DFT results

Compound, Symmetry, System, Theory, Theoretical electronic band gap [eV], experiment
TiSiO4, "Cmmm, #65", "(1 0 0) facet, 6.3-Å-thick slab", PBEsol, 3.0, -
GaAl3PSb3, "Cm, #8", -, HSE06, 1.1, -
HgZn2Se3, "Imm2, #44", "(1 0 0) facet, 8.2-Å-thick slab", RPBE, 1.4, -
GaPO4, "I-4, #82", "(1 0 0) facet, 9.9-Å-thick slab", PBE, 3.3, bulk GaPO4 (P3121): band gap 7.1 eV